1. ordered AlAs0.5Sb0.5 (Pmn21): SCAN volume per atom 26 Å³/atom
2. ordered Sn0.125Ge0.125Si0.75 (Amm2): HSE computed E_gap 0.6 eV
3. Al2 As1 B2 P1 Sb2 (C2): DD-RSH-CAM+SOC computed Eg (direct) 0.730 eV
4. KLiZnSe2 (I-4m2), on the lattice of KLiZnS2: r²SCAN computed Eg (direct) 2.825 eV
5. Ge1 Te4 Zn2 (I-42m), -1.5% uniaxial strain along [100]: GGA-PBEsol (remark: without LO-TO splitting) ω_max(Γ) 219 1/cm
6. 2H-SnS2 (P-3m1): rev-vdW-DF2 (remark: without LO-TO splitting) ω_max(Γ) 328 1/cm; vs measured: highest zone-centre phonon 339 cm⁻¹ (single crystal, room-temperature far-infrared reflectivity)
7. Cd1 Pd4 Sc1 (F-43m), on the lattice of ScCdNi4: GGA-PBEsol minimum optical phonon frequency ω_min at the Γ point (imaginary modes negative) -82.77 1/cm
8. ordered Sc0.5In0.25Ga0.25N (Cm): GGA-PBEsol volume per atom 11 Å³/atom